{"formula": "wolframite-type MgMoO₄", "sg": "P2/c", "case": "ε_biax = -3.6% in the (001) plane, all other strains zero", "xc": "r2SCAN+rVV10", "calculated smallest direct gap [eV]": 3.027, "observed": "unstrained MgMoO4 (C2/m): band gap = 4.97 eV (single crystal, optical absorption edge)"}
{"formula": "tetragonal Ag₂CuAsTe₄", "sg": "I4̄", "case": "ε_biax = +2% in the (110) plane, all other strains zero", "xc": "r2SCAN", "density of states within about 0.2 eV of the Fermi level [states/eV per atom]": 0.261, "energy relative to the unstrained cell [meV/atom]": 7.620, "mean in-plane stress, positive in tension [GPa]": 1.941}
{"formula": "monoclinic TiTe₃", "sg": "P2₁/m", "xc": "LDA (VWN)", "calculated band gap [eV]": 0.0}
{"formula": "Rb3AuCl2", "sg": "I4/mmm", "xc": "r2SCAN", "electron effective mass [electron masses]": 0.49}
{"formula": "rhombohedral Ba₂AuSi", "sg": "R3m", "xc": "PBEsol", "phonon-limited resistivity at 300 K [μΩ cm]": 80}
{"formula": "tetragonal FeCo₂Sb", "sg": "I4/mmm", "xc": "PBEsol", "density of states within about 0.2 eV of the Fermi level [states/eV per atom]": 1.007, "mean Fermi velocity [10⁵ m/s]": 2.643, "spin polarisation near the Fermi level [%]": -48.72, "shear modulus (Hill average) [GPa]": 61.24, "Young's modulus (Hill average) [GPa]": 165.1, "elastic constant C11 [GPa]": 249.4}
{"formula": "tetragonal Y₃Pt₂Zn", "sg": "P4/mmm", "xc": "MACE-MPA-0 (machine-learned potential)", "elastic constant C44 [GPa]": 35.48, "Poisson's ratio (Hill average)": 0.318, "longitudinal speed of sound in a polycrystal [km/s]": 3.726, "transverse speed of sound in a polycrystal [km/s]": 1.923, "elastic Debye temperature [K]": 229.4}
{"formula": "rhombohedral HgGa₄P₄Se", "sg": "R3m", "case": "biaxially strained by +1.5% in the (0001) plane", "xc": "PET-MAD-S 1.6 (machine-learned potential)", "lowest optical phonon at the zone centre (negative if imaginary) [cm⁻¹]": 25.48}
{"formula": "rhombohedral Ti₂TaMo₂", "sg": "R3̄m", "xc": "PBEsol", "volume [Å³ per atom]": 16}
{"formula": "NiAl4Pb", "sg": "P4/mmm", "xc": "PBEsol+DMFT", "largest lasting moment of a d shell in the paramagnet [μB]": 0.014, "largest instantaneous moment of a d shell [μB]": 0.955, "mass enhancement of the quasiparticles": 1.032}
{"formula": "B20 CoSi", "sg": "P213", "case": "-2.4% uniaxial strain along [110]", "xc": "PET-OMat-S (machine-learned potential)", "volume [Å³ per atom]": 11}
{"formula": "orthorhombic Sn₃Si₂", "sg": "Imm2", "xc": "PET-OMAD-S (machine-learned potential)", "elastic Debye temperature [K]": 234.7}
{"formula": "AuF2", "sg": "Cmce", "case": "-1% uniaxial strain along [001]", "xc": "vdW-DF2", "remark": "doubtful: the differences between the cells may be largely numerical noise or rounding; without LO-TO splitting", "highest zone-center phonon [cm⁻¹]": 427}
{"formula": "orthorhombic Zn₂In", "sg": "Cmcm", "xc": "r2SCAN", "volume [Å³ per atom]": 18}
{"formula": "orthorhombic BaSrZr₂O₆", "sg": "Imm2", "xc": "PBEsol", "formation energy [eV per atom]": -3.4}
{"formula": "monoclinic Cd₂Sn₃O₈", "sg": "C2/m", "case": "at 4.5 GPa", "xc": "r2SCAN+D3(BJ)", "calculated band gap [eV]": 2.1}
{"formula": "cubic Cu₃NiAl₈", "sg": "Pm3̄m", "case": "in the NiPt₃Al₈ lattice", "xc": "r2SCAN", "remark": "doubtful", "density of states within about 0.4 eV of the Fermi level [states/eV per atom]": 0.288}
{"formula": "rhombohedral MgLaCu₂", "sg": "R3̄m", "xc": "HSE06", "density of states within about 0.2 eV of the Fermi level [states/eV per atom]": 0.603, "mean Fermi velocity [10⁵ m/s]": 6.336}
{"formula": "trigonal Rb₂PbCl₆", "sg": "P3̄m1", "case": "in the Cs₂PbCl₆ lattice", "xc": "HSE06", "calculated band gap [eV]": 2.7}
{"formula": "trigonal LaAgCdP₂", "sg": "P3m1", "xc": "r2SCAN", "volume [Å³ per atom]": 23}
{"formula": "rhombohedral Hf₂C", "sg": "R3̄m", "xc": "r2SCAN", "volume [Å³ per atom]": 16}
{"formula": "trigonal MgLaAg₂Cu₂", "sg": "P3̄m1", "case": "in the MgLaAg₂Zn₂ lattice", "xc": "HSE06", "lowest optical phonon at the zone centre (negative if imaginary) [cm⁻¹]": 54.94}
{"formula": "rhombohedral LaZnPO", "sg": "R3̄m", "case": "[112̄0] axis strained uniaxially by -1.5%", "xc": "LDA", "calculated smallest direct gap [eV]": 1.029, "observed": "unstrained LaZnPO (P4/nmm): band gap = 1.5 eV (approximate)"}
{"formula": "Ti3Ir2PdAl3", "sg": "P-62m", "xc": "SevenNet-l3i5 (machine-learned potential)", "formation energy [eV per atom]": -0.8}